Simulation summary

When monoclinic Ge$_{2}$S$_{2}$Sb$_{2}$Te$_{3}$ (space group No. 8) is calculated with PBEsol, the density is 5.595 g/cm^3, the average nearest-neighbour interatomic distance is 2.642 Å, the lattice parameter a is 13.01 Å, the cell length b is 5.752 Å, the lattice parameter c is 9.276 Å and the lattice parameter β (conventional cell) is 134.4 deg.

When orthorhombic Co$_{4}$Cu$_{5}$Ni$_{3}$ (space group No. 25) is calculated with EAM (force field), the volume per atom is 11.4 A^3/atom.

We ran MACE-MPA-0 (machine-learned potential) on η2-AlCu(100) surface (6.0 Å thick layer) and found that its surface energy per unit area is 1.27 J m⁻².

When fluorite-type Ga$_{2}$Pt (space group No. 225) is calculated with PBEsol, the volume per atom is 17.4 A^3/atom. Experimentally, it has a volume of 17.21 Å³/atom (diffraction).

We ran HSE06 on cubic C (space group No. 227) and found that its calculated E$_{g}$ (direct) is 6.979 eV. Measurements on it find a smallest direct gap of 7.3 eV (ultraviolet reflectance with Kramers-Kronig analysis).

When GaAl4P5 (space group I-4) is calculated with HSE06@PBE, the calculated band gap is 2.31 eV.

When the (11-20) surface of SnSi2Ge3 (space group P3m1) (6.1 Å film, hydrogen-capped) is calculated with WC (remark: doubtful: it includes the strain energy of another functional's geometry), the surface energy referenced to the bulk and molecular H$_{2}$ is 0.139 J m⁻².

We ran r2SCAN on monoclinic HfMoN$_{2}$O$_{2}$(110) surface (space group No. 12) (3.7 Å thick layer) and found that its ionization energy is 6.11 eV.

When hexagonal MoSn$_{2}$(0001) surface (space group No. 180) (12.3 Å thick layer) is calculated with HSE06, the E$_{vac}$ − E$_{F}$ is 3.97 eV.

We ran PBE0 on Sc2TaNbO8 (space group P2) and found that its calculated maximum bandgap in the neighbourhood of the Fermi energy is 6.102 eV and its calculated energy gap between occupied and unoccupied states is 6.102 eV.

When hexagonal MoN$_{2}$Ti (space group No. 174) is calculated with PBEsol (remark: doubtful), the density of states within about 0.4 eV of the Fermi energy is 0.229 states/eV per atom.

We ran LDA on Au$_{\mathrm{Pt}}$ (6-fold site) in jacutingaite (HgPt$_{2}$Se$_{3}$) (25% Au doping) and found that its density of states within about 0.4 eV of the Fermi energy is 0.271 states/eV per atom.